DFT results

Q: What does r²SCAN+U give for Ni2OF3 (Amm2)?
A: The maximum on-site magnetic moment is 1.81 μB, the μ_0M_s is 0.00 T and the energy of the lowest non-ferromagnetic order relative to the ferromagnetic state is -20 meV per magnetic atom.

Q: What does r²SCAN+rVV10 give for Ga4B9N9Se4 (No. 166)?
A: The formation energy from the elements is -1.18 eV atom⁻¹.

Q: What does G0W0 with spin-orbit coupling give for Bi2O2S (No. 58)?
A: The theoretical VBM–CBM gap is 1.33 eV.

Task: estimate the HSE result for TiAlCsO4 (No. 216).
Answer: theoretical Eg (direct) 6.04 eV

Task: estimate the r²SCAN result for trirutile WTaLiO6.
Answer: cell volume per atom 11.3 Å3/atom

Q: What does r²SCAN give for Rh7Y4Ge6 (No. 229)?
A: The ρ_calc is 8.60 g/cm3, the atomization energy per atom is 5.58 eV atom⁻¹ and the D(EF) is 0.514 per eV per atom.

Task: estimate the r²SCAN result for Sr5Ni2Sn (I4/mcm).
Answer: magnetization M 0.00 Bohr magnetons per atom

Task: estimate the GGA-PBE result for Rb3TaS4 (I-43m).
Answer: cell volume per atom 34.2 Å3/atom

Q: What does r²SCAN give for FeHfSb (No. 216)?
A: The formation energy from the elements is -0.33 eV atom⁻¹.

Q: What does r²SCAN+U give for VCrO3 (No. 155)?
A: The cell volume per atom is 9.9 Å3/atom.

Task: estimate the GGA-PBE result for Ga2PtIrY (No. 129).
Answer: bulk modulus B0 128 GPa

Task: estimate the r²SCAN+U result for FeF4 (No. 14).
Answer: formation energy from the elements -2.08 eV atom⁻¹

Task: estimate the r²SCAN result for Cu3RbBr4 (No. 3).
Answer: ρ_calc 4.36 g/cm3, E_hull (compound itself excluded from the hull) 20 meV atom⁻¹ and atomization energy per atom 2.98 eV atom⁻¹

Q: What does HSE give for IrSCl (No. 186)?
A: The theoretical Eg (direct) is 2.93 eV.

Q: What does r²SCAN give for Co4ZnO5 (No. 82)?
A: The ρ_calc is 5.48 g/cm3, the E_hull (compound itself excluded from the hull) is 85 meV atom⁻¹ and the atomization energy per atom is 4.66 eV atom⁻¹.

Q: What does GGA-PBE give for ScNi2 (Fd-3m)?
A: The cell volume per atom is 13.8 Å3/atom.
In the lab, it shows a volume of 13.72 Å³/atom (diffraction).

Q: What does GGA-PBE give for HgSe (No. 205)?
A: The theoretical VBM–CBM gap is 0.00 eV.
As measured, HgSe (F-43m) has a band gap of 0.0 eV (zero-gap material).

Q: What does r²SCAN give for LiBO2 (No. 33)?
A: The modulus of rigidity (G) is 32 GPa and the Young's modulus (Y) is 77 GPa.

Task: estimate the r²SCAN+rVV10 result for Rb4I3Br (No. 166).
Answer: magnetization M 0.00 Bohr magnetons per atom

Q: What does r²SCAN+U give for FeNa2O3 (No. 12)?
A: The ρ_calc is 3.84 g/cm3.

Task: estimate the r²SCAN result for Au3CsSb2 (No. 166).
Answer: ρ_calc 6.59 g/cm3 and atomization energy per atom 2.91 eV atom⁻¹

Task: estimate the r²SCAN result for CoCuRbF6 (No. 15).
Answer: cell volume per atom 14.8 Å3/atom

Q: What does r²SCAN give for CuLi2O2 (No. 71)?
A: The modulus of rigidity (G) is 50 GPa and the Young's modulus (Y) is 129 GPa.

Q: What does r²SCAN+rVV10 give for CsLuI4 (I-4)?
A: The cell volume per atom is 46.5 Å3/atom.

Task: estimate the r²SCAN+rVV10 result for Bi3EuO4Br4 (No. 99).
Answer: formation energy from the elements -1.65 eV atom⁻¹

Task: estimate the HSE result for NbCu4S4Cl (No. 5).
Answer: theoretical Eg (direct) 2.87 eV

Task: estimate the r²SCAN result for half-Heusler SnRhTi.
Answer: cell volume per atom 19.3 Å3/atom

Task: estimate the r²SCAN+rVV10 result for InTaS2 (P3m1).
Answer: ρ_calc 6.01 g/cm3, E_hull (compound itself excluded from the hull) 117 meV atom⁻¹, atomization energy per atom 5.19 eV atom⁻¹ and D(EF) 0.35 per eV per atom

Q: What does HSE give for HgCuSCl (No. 10)?
A: The theoretical Eg (direct) is 1.64 eV.

Q: What does r²SCAN give for anatase-type ZrO2 (No. 141)?
A: The bulk modulus B0 is 185 GPa.
As measured, ZrO2 (phase not stated) has a bulk modulus of 212 GPa.

Q: What does r²SCAN give for AgCuS (Cmcm)?
A: The formation energy from the elements is -0.17 eV atom⁻¹.

Task: estimate the r²SCAN+D4 result for AuAsF8 (No. 2).
Answer: cell volume per atom 15.2 Å3/atom